Calculations on BiTi2 (I4/mmm) with DFT-LDA (remark: doubtful: it includes the strain energy of another functional's geometry) yield a heat of formation of -0.18 eV/atom. Calculations on galena (PbS) with r2SCAN meta-GGA yield a mean atomic volume of 26.7 Å³/atom. Experiment gives it a volume of 25.91 Å³/atom (150 K, diffraction). With PET-OMAD-S (machine-learned potential), we obtain for a neutral Xe interstitial in BaPbO3 (Imma) (30-atom cell, from the pure elements) a formation energy of 7.00 eV. With HSE12s, we obtain for CoPtCuAl5 (P4mm) a magnetic moment of 0.17 μ_B/atom. With DFT (PBEsol), we obtain for VLaN2 (P3121) a heat of formation of -1.33 eV/atom. With r2SCAN meta-GGA, we obtain for a (100) slab of GaNi2Ca2C (Immm) (t_film = 4.0 Å) a calculated bandgap of 0.00 eV. Calculations on a (001) slab of AgPdF4 (P21/c) (t_film = 11.2 Å) with HSE06 hybrid DFT yield a calculated bandgap of 0.70 eV. With r2SCAN meta-GGA, we obtain for F-site Br (Br(F)) in RbH2OF (Pnma) (on 1 of 8 sublattice sites) an a-axis length of 8.075 Å, a unit cell dimension b of 4.284 Å, a unit cell dimension c of 8.662 Å, an average distance from the dopant site to its 2 nearest neighbors of 2.226 Å and a change in average atomic volume of 8.471 %. Calculations on Bi2In2Ba2P (C2/m) with DFT (PBEsol) yield a N(E) within ~0.2 eV of E_F of 0.282 states/eV per atom, a Voigt–Reuss–Hill shear modulus of 16.78 GPa, an E_VRH of 43.25 GPa, a Hill-averaged Poisson ratio of 0.289, a v_L (polycrystal) of 2.828 km/s and a shear sound speed (polycrystalline) of 1.542 km/s. Calculations on Nb2PtPd9 (P4/mmm) with HSE12s yield a N(E) within ~0.4 eV of E_F of 0.331 states/eV per atom. Calculations on a (110) slab of ordered Cd0.5Zn0.5S0.5Se0.5 (Pmn21) (t_film = 14.0 Å) with r2SCAN+SOC yield a valence band maximum below the vacuum level of 6.03 eV. With r2SCAN-L, we obtain for Si-site Nb (Nb(Si)) (6-fold site) in benitoite-type BaSi4O9 (on 1 of 8 sublattice sites) (remark: doubtful: it includes the strain energy of another functional's geometry) a substitutional energy of 0.70 eV. Calculations on the (110) surface of FeIrCo4 (Pmmm) (8.2 Å film) with DFT (PBEsol) (remark: not the ground state) yield a mean nearest-neighbour distance of 2.439 Å, a film thickness measured between the outermost atomic centers of 6.259 Å and a shortest interatomic contact of 2.403 Å. Calculations on Bi2O2Se (I4/mmm) with HSE06 hybrid DFT yield a calculated bandgap of 1.14 eV. Calculations on In-site Pb (Pb(In)) (16-fold site) in Al7In6 (R-3m) (on 1 of 24 sublattice sites) with HSE06 hybrid DFT (remark: doubtful) yield a N(E) within ~0.4 eV of E_F of 0.376 states/eV per atom. Calculations on a (110) slab of Zr4HfC4N (I4/mmm) (t_film = 4.6 Å) with HSE06 hybrid DFT yield a vacuum work function of 2.63 eV. Calculations on Cu substituting for Fe in LiLa2FeO6 (R-3) (1 in 4) with PBEsol+DMFT (remark: not the ground state) yield a largest local d moment surviving at long times in the paramagnet of 2.838 μB and a maximum short-time (τ = 0) d-shell moment of 3.105 μB. Calculations on Co-site Ir (Ir(Co)) (8-fold site) in Ga4Co3Mn (P4/mmm) (on 1 of 12 sublattice sites) with r2SCAN+rVV10 (remark: doubtful: the cells may be in different spin or electronic states, so their differences needn't come from the stated change) yield a substitutional energy of -0.59 eV. Calculations on a neutral Pt vacancy (V(Pt)) in AuPtTi (I4mm) (27-atom host supercell) with r2SCAN meta-GGA (remark: doubtful: the average over energy may be far from the value at the Fermi level itself, and can even change the other way) yield a N(E) within ~0.4 eV of E_F of 0.437 states/eV per atom. Calculations on a neutral Pd vacancy (V(Pd)) (site 3 of 4) in Bi2Pd5 (P-1) (28-atom supercell, Bi-rich conditions) with DFT (PBEsol) yield a formation energy of 0.11 eV. Calculations on a (010) slab of ordered Hg0.5Zn0.5Se (Cm) (t_film = 6.2 Å) with r2SCAN meta-GGA yield a surface energy γ of 0.31 J m⁻². Calculations on a (001) slab of CoRh4 (C2/m) (t_film = 11.2 Å) with SOGGA yield a magnetic moment of 0.47 μ_B/atom. With r2SCAN+D3(BJ), we obtain for Sn substituting for Nb (site 2 of 5) in TiNb5Al2C4 (P3m1) (1 in 20) a N(E) within ~0.4 eV of E_F of 0.323 states/eV per atom. With HSE06 hybrid DFT, we obtain for the (001) surface of weissbergite (TlSbS2) (P-1) (11.2 Å film) a calculated lowest direct band-gap energy E_dir of 2.310 eV. In experiments on bulk TlSbS2 (P-1), the smallest direct gap is 1.69 eV (300 K, reflectivity). With DFT (PBEsol), we obtain for the (110) surface of Nb5Cu (P4/mmm) (4.7 Å film) a vacuum work function of 4.47 eV. With BEEF-vdW, we obtain for a (10-11) slab of Ga6Zr10N (P-31m) (t_film = 8.7 Å) a N(E) within ~0.2 eV of E_F of 0.990 states/eV per atom. Calculations on a (100) slab of CaKAs (P4/nmm) (t_film = 7.6 Å) with r2SCAN+D3(BJ) yield a CBM depth below vacuum of 2.49 eV. Calculations on a (11-20) slab of Al2WV3C2 (P3m1) (t_film = 5.8 Å) with DFT (PBEsol) yield a N(E) within ~0.2 eV of E_F of 0.759 states/eV per atom. Calculations on the (100) surface of CaRuCoSi2 (I-4m2) (8.0 Å film) with PBEsol+DMFT yield a calculated bandgap of 0.00 eV. Calculations on La6SbAs2Br6 (P-31m) with r2SCAN+D3(BJ) yield a calculated density of 5.288 g/cm³, a mean nearest-neighbour distance of 3.045 Å, an a-axis length of 7.570 Å, a unit cell dimension c of 10.03 Å, an average distance from Sb to its 6 nearest neighbors of 3.135 Å and an average distance from As to its 6 nearest neighbors of 3.022 Å. With r2SCAN meta-GGA, we obtain for Pt-site Zn (Zn(Pt)) in PtSi2 (Fm-3m) (on 1 of 16 sublattice sites) a substitutional energy of 3.74 eV. With HSE06 hybrid DFT, we obtain for AlCoRuHf (F-43m) a N(E) within ~0.4 eV of E_F of 0.029 states/eV per atom.